Computed values

Compound & Space group & System & experiment & Theory & Energy of formation [eV per atom] \\
\hline
AlB2-type ScB$_{2}$ & - & - & formation enthalpy -63.3 kcal/mol (298 K) & DFT (r2SCAN) & -0.90 \\
Sc4Zr3O12 & R-3 & - & - & DFT (r2SCAN) & -3.71 \\
rhombohedral AlNi$_{3}$O$_{6}$ & R3 & - & - & DFT (r2SCAN) & -1.59 \\
LiSO3Cl & C2/m & - & - & DFT (r2SCAN) & -1.56 \\
tetragonal Tc$_{2}$ThSi$_{2}$ & I4/mmm & - & - & DFT (r2SCAN) & -0.69 \\
tetragonal Sn$_{2}$GaPd$_{9}$ & I4mm & - & - & DFT (r2SCAN) & -0.48 \\
orthorhombic Zn$_{4}$Nd$_{3}$Si$_{4}$ & Immm & - & - & DFT (r2SCAN) & -0.64 \\
cubic Sn$_{6}$SiO$_{8}$ & F$\bar{4}$3m & - & - & r²SCAN+rVV10 & -1.72 \\
monoclinic CrSmO$_{4}$Br & C2/m & - & - & r²SCAN+rVV10 & -2.46 \\
Sc4GeTe4 & C2/m & - & - & r²SCAN+rVV10 & -1.34 \\
ErSF & P4/nmm & - & - & r²SCAN+rVV10 & -3.42 \\
cubic Zr$_{3}$GeO$_{8}$ & P$\bar{4}$3m & - & - & DFT (r2SCAN) & -3.27 \\
L12 GaPt$_{3}$ & - & - & formation enthalpy -0.428 eV/atom (powder, direct synthesis calorimetry at 1373 K) & DFT (r2SCAN) & -0.46 \\
hexagonal BTe & P6$_{3}$/mmc & - & - & r²SCAN+rVV10 & 0.16 \\
rhombohedral Hf$_{4}$C$_{3}$P & R$\bar{3}$m & - & - & DFT (r2SCAN) & -1.15 \\
tetragonal Ta$_{54}$O & P$\bar{4}$m2 & spin-unpolarized & - & DFT (r2SCAN) & -0.06 \\
cubic Zn$_{3}$Ir & Pm$\bar{3}$m & - & - & DFT (r2SCAN) & -0.23 \\
CrRh6Ga5 & Cmmm & - & - & DFT (r2SCAN) & -0.66 \\
half-Heusler CoZrSb & - & - & - & DFT (r2SCAN) & -0.77 \\
cubic FeVSb & F$\bar{4}$3m & - & - & DFT (r2SCAN) & -0.12 \\
cubic BiHgTi$_{6}$ & Pm$\bar{3}$ & - & - & DFT (r2SCAN) & -0.15 \\
tetragonal SnAl$_{8}$Mg$_{15}$Ag$_{8}$Te$_{32}$ & I$\bar{4}$ & - & - & DFT (r2SCAN) & -0.70 \\
monoclinic Zn$_{16}$PbSi$_{7}$O$_{40}$ & Cm & - & - & DFT (r2SCAN) & -1.74 \\
rhombohedral RhAgS$_{2}$ & R3m & - & - & DFT (r2SCAN) & -0.43 \\
Cu16MnFe8Si7Se32 & C2 & - & - & DFT (r2SCAN) & -0.38 \\
tetragonal RuZr$_{2}$ & P4/mmm & - & - & DFT (r2SCAN) & -0.46 \\
Sc5SeS5 & C2/m & - & - & DFT (r2SCAN) & -2.12 \\
orthorhombic Al$_{2}$BaTe$_{2}$Se$_{2}$ & Cccm & - & - & DFT (r2SCAN) & -1.28 \\
orthorhombic TaAgRb$_{2}$S$_{4}$ & Fddd & - & - & r²SCAN+rVV10 & -1.21 \\
La2ZnNiO6 & R-3 & - & - & r²SCAN+U & -2.55 \\
Cu2HgIn2S5 & Cm & - & - & DFT (r2SCAN) & -0.55 \\
rhombohedral In$_{6}$Ag$_{7}$ & R$\bar{3}$m & - & - & DFT (r2SCAN) & -0.01 \\